Simulation summary

According to PBE+U, SrPbTi₂O₆ (space group P4/mmm, No. 123) has a calculated minimum direct band gap of 2.378 eV.
Experiment gives RuSi (P213) a band gap of 0.31 eV (activated resistivity). At the DFT-LDA level, B20 RuSi shows a calculated minimum direct band gap of 0.312 eV.
Measurements on unstrained SiO2 (P42/mnm) find an optical gap of 8.75 eV (single crystal, 290 K, optical absorption threshold). At the DFT (PBEsol) level, α-quartz SiO₂ (under biaxial strain of +2% in the (0001) plane, other dimensions fixed) shows a calculated minimum direct band gap of 5.920 eV.
According to DFT (PBE), PbZnS₂ (space group R-3m, No. 166) (P = 4 GPa) (remark: doubtful: the gap is so narrow that the bands may be crossed or inverted) has a calculated minimum direct band gap of 0.982 eV.
According to DFT (PBE), BaSrZr₂O₆ (space group Amm2, No. 38) (applied [010]–[001] shear of +1.5%) has a calculated minimum direct band gap of 3.612 eV.
Experiment gives CsCdCl3 (P63/mmc) an optical gap of 4.75 eV (optical absorption). At the PBEsol+D3 level, cubic CsCdCl₃ (space group Pm-3m, No. 221) shows a calculated minimum direct band gap of 2.166 eV.
At the GLLB-SC level, HfZr₃O₈ (space group P-4m2, No. 115) (+1.6% equibiaxial strain in (110)) shows a calculated minimum direct band gap of 7.259 eV.
At the GW (G₀W₀@PBE) level, W₂Se₃Te (space group P3m1, No. 156) ([11-20] axis strained uniaxially by -3%) shows a calculated minimum direct band gap of 1.703 eV.
Measurements on Al0.5Ga1.5O3 (alloy, monoclinic beta, C2/m) find a band gap of 5.15 eV (film, XPS energy loss onset). At the PBE0@PBE level, AlGa3O6 (space group Cm) (+1% biaxial strain in the (010) plane) shows a calculated minimum direct band gap of 5.135 eV.
According to RPBE, scheelite-type HfGeO₄ has a calculated minimum direct band gap of 4.173 eV.
When ZnSe0.5Te0.5 (alloy, F-43m) at ambient pressure is measured, the band gap is 2.3 eV. At the HSE06@PBE level, Zn₂SeTe (space group P3m1, No. 156) (P = 8 GPa) shows a calculated minimum direct band gap of 1.604 eV.
At the DFT (PBE) level, MgCdZn₂O₄ (space group P3m1, No. 156) (+2.25% equibiaxial strain in (0001)) shows a calculated minimum direct band gap of 0.229 eV.